Ag3SbTe3 [No. 62]
functional: r2SCAN+D4
bulk elastic modulus: 16 GPa

chalcopyrite MgSiAs2 [No. 122]
functional: AFQMC on cohesion (with the RPA's size correction)
AFQMC cohesive energy: 3.463 eV per atom
relative correlation contribution to the cohesive energy: 46 %

TlSr2CaCu2O7 (103) [No. 123]
functional: r2SCAN
surface formation energy: 1.07 J/m2

Fe4Co [I4/m]
functional: r2SCAN
ΔEf: -0.10 eV per atom

CsDyO2 (0001) [No. 194]
functional: r2SCAN+rVV10
remark: may be polar
surface formation energy: 1.97 J/m2

V3CAs [No. 63]
functional: PBEsol
volume: 11.7 Å^3/atom
measured: volume = 12.21 Å³/atom (diffraction)

Bi3SeS2 [No. 164]
functional: rev-vdW-DF2
net spin moment: 0.00 μB per atom

LaRh3B2 [No. 191]
functional: r2SCAN
ΔEf: -0.72 eV per atom